Computed values

| Crystal | Symmetry | Case | Functional | Calculated band gap [eV] | expt. |
|---|---|---|---|---|---|
| RbCaH$_2$F | P4/mmm | ε_[100] = -0.8%, uniaxial | DFT-PBEsol | 2.81 | - |
| CuPt-ordered Ga$_{0.5}$Al$_{0.5}$As | - | biaxially strained by -1.5% in the (0001) plane | GW (G₀W₀@HSE06) | 2.00 | - |
| Zn6SSe2Te3 | Pm | - | DFT (LDA) | 0.99 | - |
| La$_2$Al$_2$TeSe$_3$ | Pm | - | DFT-PBEsol | 0.00 | - |
| ZnSiN$_2$ | R3m | under 10 GPa pressure | DFT-r2SCAN | 1.38 | - |
| Sr$_2$TiO$_4$ | Pbam | - | r²SCAN+rVV10 | 3.06 | Sr2TiO4 (K2MgF4-type layered perovskite, I4/mmm): band gap 3.46 eV (powder, diffuse reflectance spectroscopy) |
| B3P2Sb | Imm2 | at 4 GPa | r²SCANh | 1.18 | - |
| WMoSSe$_3$ | Pmn2$_1$ | - | DFT-HSE06 | 1.39 | - |
| Ca4N2ClI | P-6m2 | -1% uniaxial strain along [11-20] | r²SCAN0 | 4.41 | - |
| Ta2Ru | P-3m1 | - | PBEsol+DMFT | 0.00 | - |
| ordered In$_{0.5}$Al$_{0.5}$Te | Cm | - | DD-RSH-CAM | 1.08 | - |
| Mg3V2O8 | Cmce | +2.4% uniaxial strain along [001] | PBE0 | 5.73 | unstrained Mg3V2O8 (Cmce): optical gap 3.85 eV (fundamental absorption boundary, optical absorption) |